{"compound": "NiAgAl₆", "space_group": "P6̄m2", "method": "PET-OMat-S (machine-learned potential)", "mean atomic volume [Å³ per atom]": 16}
{"compound": "2H-SiC", "space_group": "P63mc", "system": "at 5 GPa", "experiment": "SiC (P63mc) at ambient pressure: electronic permittivity 6.84 (along c, long-wavelength limit of Cauchy fit to measured indices)", "method": "PBE", "lowest Γ-point phonon frequency excluding acoustic modes (imaginary reported as negative) [cm⁻¹]": 256.5, "relative permittivity εr (electronic contribution, averaged over directions)": 7.018}
{"compound": "MgHfSi₂O₇", "space_group": "C2", "system": "uniaxial strain ∥ [010]: +3%, transverse dimensions constant", "method": "PBE", "average distance from each atom to its closest neighbor [Å]": 1.730, "minimum distance from Hf to its nearest neighbors [Å]": 2.068, "d_max from Hf to its first coordination shell [Å]": 2.143}
{"compound": "Li₂TiMoO₆", "space_group": "R3", "method": "CHGNet 0.3.0 (machine-learned potential)", "mean atomic volume [Å³ per atom]": 11}
{"compound": "ordered GaSe₀.₅S₀.₅", "system": "2D slab", "method": "PBEsol", "remark": "doubtful", "CBM depth below vacuum [eV]": 3.9}
{"compound": "molybdenum(IV) sulfide (MoS₂)", "system": "2D slab", "method": "non-SCC DFTB+LJ (tight binding)", "lowest Γ-point phonon frequency excluding acoustic modes (imaginary reported as negative) [cm⁻¹]": 480.0}
{"compound": "γ-calcium orthosilicate", "space_group": "Pnma", "method": "r²SCAN+rVV10", "calculated min. direct gap [eV]": 4.749}
{"compound": "AlNO₄", "space_group": "P3₂21", "method": "MACE-MPA-0 (machine-learned potential)", "lowest Γ-point phonon frequency excluding acoustic modes (imaginary reported as negative) [cm⁻¹]": 82.90}